Calculated properties

* cubic Cd6PtO8 [Fm-3m]: r²SCAN V/N 13.6 Å3/atom
* H-lanthanum borate [P21/m]: r²SCAN V/N 12.9 Å3/atom [observed: volume = 12.86 Å³/atom (diffraction)]
* orthorhombic BaZnOSe [Cmcm]: HSE06 V/N 21.0 Å3/atom
* hexagonal Ca(SH)Br [P63mc]: r2SCAN+rVV10 V/N 24.4 Å3/atom
* monoclinic ScSe2 [C2/m]: r²SCAN V/N 24.4 Å3/atom
* trigonal LiHf3Se6 [P-3m1]: r2SCAN+rVV10 V/N 22.9 Å3/atom
* monoclinic LaSb3S6 [P21/m]: r2SCAN+rVV10 V/N 25.6 Å3/atom
* cubic Pb3CdSe4 [Pm-3m]: r2SCAN+rVV10 V/N 27.4 Å3/atom
* Nb3Fe20B6 [Fm-3m]: r²SCAN V/N 10.8 Å3/atom
* MgAg4In [C2/m]: r²SCAN V/N 18.2 Å3/atom
* cubic Ta6AgAu [Pm-3]: r²SCAN V/N 17.7 Å3/atom
* monoclinic Cu2TiSe3 [C2/m]: r2SCAN+rVV10 V/N 19.1 Å3/atom
* rhombohedral Nb6MoRu [R-3m]: r2SCAN+rVV10 V/N 16.9 Å3/atom
* tetragonal SrTe2 [I4/mcm]: r²SCAN V/N 35.2 Å3/atom
* orthorhombic LaRhGa4 [Cmcm]: r2SCAN+rVV10 V/N 18.8 Å3/atom
* orthorhombic Rb2Ag2SnTe4 [Ibam]: r2SCAN+rVV10 V/N 34.5 Å3/atom
* monoclinic Li4Ca2MgGe2N6 [C2/m]: r²SCAN V/N 11.2 Å3/atom
* orthorhombic Ca2Ni4In3 [Cmce]: r²SCAN V/N 18.2 Å3/atom
* Y5Bi4Se [I4/m]: r2SCAN+rVV10 V/N 29.7 Å3/atom
* orthorhombic AuInTe2 [Ibam]: r2SCAN+rVV10 V/N 31.4 Å3/atom
* rhombohedral TlBiO3 [R3c]: r²SCAN V/N 15.6 Å3/atom
* Zr4Co4Ge7 [I4/mmm]: GGA-PBEsol V/N 14.8 Å3/atom
* ZnAlPS [R3m]: r²SCAN V/N 20.1 Å3/atom
* tetragonal ZrAsSe [P4/nmm]: r²SCAN V/N 19.9 Å3/atom